{"formula": "YAl3S6", "sg": "C2/c", "xc": "r2SCAN+rVV10", "volume [A^3/atom]": 20.2}
{"formula": "TaCrC", "sg": "P4/nmm", "xc": "r²SCAN", "volume [A^3/atom]": 12.1}
{"formula": "Mn2MoSi", "sg": "Fm-3m", "xc": "PBEsol", "volume [A^3/atom]": 11.7}
{"formula": "Ni2Al2O5", "sg": "Pmma", "xc": "r2SCAN+U", "volume [A^3/atom]": 9.3}
{"formula": "TiN2O6", "sg": "P-1", "xc": "r2SCAN+U+rVV10", "volume [A^3/atom]": 13.6}
{"formula": "GeSi2Te5", "sg": "P21/c", "xc": "r2SCAN+rVV10", "volume [A^3/atom]": 33.1}
{"formula": "Al2VO4", "sg": "C2/m", "xc": "r2SCAN+U", "volume [A^3/atom]": 9.6}
{"formula": "Cu2O", "sg": "Pn-3m", "xc": "r2SCAN+U+rVV10", "volume [A^3/atom]": 12.8, "measured": "volume = 12.97 Å³/atom (diffraction)"}
{"formula": "Sr3MnAsF5", "sg": "P63mc", "xc": "r2SCAN+U", "volume [A^3/atom]": 18.5}
{"formula": "TaPd2Se4", "sg": "Pnma", "xc": "r2SCAN+rVV10", "volume [A^3/atom]": 20.9}
{"formula": "SrAg3GaSe4", "sg": "P1", "xc": "r²SCAN", "volume [A^3/atom]": 25.3}
{"formula": "Sr5CaRu3H18", "sg": "Imm2", "xc": "r²SCAN", "volume [A^3/atom]": 11.8}
{"formula": "InAlNbTe5", "sg": "P21", "xc": "r2SCAN+rVV10", "volume [A^3/atom]": 33.2}
{"formula": "Nd2CuTiO6", "sg": "P-1", "xc": "r²SCAN", "volume [A^3/atom]": 12.1}
{"formula": "MgAlGeN3", "sg": "Pna21", "xc": "r²SCAN", "volume [A^3/atom]": 11.3}
{"formula": "LiAlO2", "sg": "I-42d", "xc": "r2SCAN+rVV10", "volume [A^3/atom]": 10.0, "measured": "LiAlO2 (P41212): volume = 10.43 Å³/atom (345 K, diffraction)"}